First-principles data

CdZn3S3Se [Cm] by PBEsol -> heat of formation -0.73 eV/atom
(10-10) YNb2B6 surface [P6/mmm, hexagonal], 14.1 Å film by HSE06 -> electronic density of states near the Fermi level (within about 0.2 eV) 0.171 states/eV per atom
CsKZnSn [Amm2, orthorhombic], neutral Cs-on-K antisite, 32-atom cell by DD-PBE0 -> calculated width of the largest electronic gap close to EF 0.874 eV, calculated electronic gap between occupied and empty levels 0.874 eV
(1 0 0) RhAu4 surface [I4/m, tetragonal], 9.5 Å film by HSEsol (remark: doubtful: it includes the strain energy of another functional's geometry) -> E_surf 1.73 J/m²
La5Co2Ge [Fmmm, orthorhombic], neutral Ge-on-Co antisite, 32-atom cell by r²SCAN+rVV10 -> electronic density of states near the Fermi level (within about 0.4 eV) 0.835 states/eV per atom
Ti6Pb2O [P-3m1], Sn substituting for Pb, 1 in 6 by SevenNet-l3i5 (machine-learned potential) -> energy of substitution -1.03 eV
(1 1 0) SrSn2Se3 surface [Pmc21, orthorhombic], 11.3 Å film by r²SCAN -> valence band maximum below the vacuum level 4.26 eV
Te4O9 [R-3], Mg substituting for Te (6-fold site), 1 in 8 by SOGGA11 (remark: doubtful: the moment doesn't fit the electron count, so bands are partly filled on this k-mesh) -> net spin magnetisation per cell 1.455 Bohr magnetons, largest single-site spin moment (m_max) 0.138 Bohr magnetons
(11-20) PdCuSn2 surface [P-3m1, trigonal], 4.1 Å film by r²SCAN+SOC (remark: doubtful: it includes the strain energy of another functional's geometry) -> E_surf 0.92 J/m²
(1 0 0) MgSnN2 surface [Pna21, orthorhombic], 8.9 Å film by HSE06 -> calculated direct band gap 1.343 eV [experiment: bulk MgSnN2 (alloy, Fm-3m): band gap = 2.3 eV]
Sr2MgIn7 [P-4m2, tetragonal] by optB88-vdW -> electronic density of states near the Fermi level (within about 0.4 eV) 0.303 states/eV per atom
Ca2ScPt7P3 [I-4m2, tetragonal], neutral Sc-on-Pt antisite (site 2 of 4), 26-atom cell by rev-vdW-DF2 -> electronic density of states near the Fermi level (within about 0.4 eV) 0.355 states/eV per atom